| Crystal | Symmetry | System | Method | Remark | Result | experiment |
|---|---|---|---|---|---|---|
| Ti<sub>2</sub>SiGe | Pmmm, No. 47 | - | TPSS | - | calculated band gap 0.00 eV | - |
| AlGaSb2 | P-4m2 | - | PBEsol | - | V/N 28.9 A^3/atom | - |
| MgSe (magnesium selenide) | R3m, No. 160 | uniaxial strain ε = +3% along [1-100] | r²SCAN | - | a 4.299 angstrom; lattice constant c 30.50 angstrom; mass density 3.231 g/cm3; average nearest-neighbor distance ⟨d<sub>NN</sub>⟩ 2.580 angstrom; shortest center-to-vertex distance in the Se coordination polyhedron 2.579 angstrom; longest Se–X distance (X = first-shell neighbor) 2.599 angstrom | unstrained MgSe (phase not stated): density = 4.21 g/cm³ |
| CdNiC2O6 | R-3 | +2% biaxial strain in the (0001) plane | HSE06 | - | magnetic moment 0.20 μ_B/atom | - |
| CNb<sub>2</sub> | P-3m1, No. 164 | - | HSE06 | - | calculated band gap 0.00 eV | NbC0.5 (alloy, orthorhombic): band gap = 0 eV (a metal, no gap) |
| TiZnB | P-3m1, No. 164 | - | PBEsol | - | V/N 12.2 A^3/atom | - |
| TiTa<sub>2</sub>N | P4/nmm, No. 129 | - | PBEsol | - | V/N 13.8 A^3/atom | - |
| Ga<sub>2</sub>AlAsTe<sub>3</sub> | Cm, No. 8 | - | HSE06 | - | V/N 28.9 A^3/atom | - |
| BaRaCaWO6 | F-43m | - | r²SCAN | doubtful | hole effective mass (harmonic mean over directions) 2.105 m0 | - |
| ZrZnCuIn | F-43m | - | HSE03 | - | N(E) within ~0.2 eV of E<sub>F</sub> 0.322 states/eV per atom; average Fermi velocity 5.478 10⁵ m/s; G<sub>H</sub> 38.51 GPa; E<sub>VRH</sub> 103.0 GPa; c<sub>11</sub> 139.9 GPa; c<sub>12</sub> 88.59 GPa | - |
| YScPtPd | F-43m, No. 216 | - | MS2 | - | calculated band gap 0.00 eV | - |
| HfTe<sub>2</sub> (hafnium ditelluride) | P6<sub>3</sub>mc, No. 186 | pressure: 6 GPa | r2SCAN+D3(BJ) | without LO-TO splitting | highest phonon wavenumber at q = 0 (without LO–TO splitting) 208 cm-1 | - |
| YbRu2P2 | I4/mmm | - | PET-OMat-S (machine-learned potential) | - | lowest ω<sub>opt</sub>(Γ) (< 0 if imaginary) 101.1 cm-1 | - |
| AlB2-type lutetium diboride | - | - | PET-OMat-S (machine-learned potential) | - | V/N 11.3 A^3/atom | volume = 11.26 Å³/atom (diffraction) |
| chalcopyrite CuBSe<sub>2</sub> | - | +0.5% (001) biaxial strain | r2SCAN+D3(BJ) | - | V/N 16.7 A^3/atom | - |
| delta′-dititanium nitride | - | +2% (001) biaxial strain | LDA | - | N(E) within ~0.2 eV of E<sub>F</sub> 0.452 states/eV per atom; elastic strain energy 14.82 meV atom⁻¹; ⟨σ<sub>∥</sub>⟩ (tension positive) 9.186 GPa | - |
| KAlSiO<sub>4</sub> | I-4, No. 82 | - | MACE-MPA-0 (machine-learned potential) | - | V/N 16.0 A^3/atom | KAlSiO4 (P63): volume = 14.35 Å³/atom (diffraction) |
| HfGe3O8 | Cmmm | - | vdW-DF | doubtful: it includes the strain energy of another functional's geometry | heat of formation -1.95 eV atom⁻¹ | - |
| Li<sub>2</sub>MgHgSb<sub>2</sub> | P-4m2, No. 115 | - | LDA | doubtful: the gap is so narrow that the bands may be inverted | hole effective mass (harmonic mean over directions) 0.074 m0 | - |
| AgCuZnTiSe<sub>4</sub> | I-4, No. 82 | - | HSE06 | - | calculated band gap 1.62 eV | - |
| ZnCd<sub>4</sub>S<sub>3</sub>Te<sub>2</sub> | P1, No. 1 | - | PBEsol | - | compression modulus 54 GPa | - |
| GaBAs<sub>2</sub> | P3m1, No. 156 | -1.2% (0001) biaxial strain | SCAN | - | elastic strain energy 3.676 meV atom⁻¹; ⟨σ<sub>∥</sub>⟩ (tension positive) -2.932 GPa | - |
| YTiS | P4/nmm, No. 129 | - | r²SCAN | - | heat of formation -1.43 eV atom⁻¹ | - |
| BaNiZnBr6 | P312 | - | TASK | - | magnetic moment 0.22 μ_B/atom | - |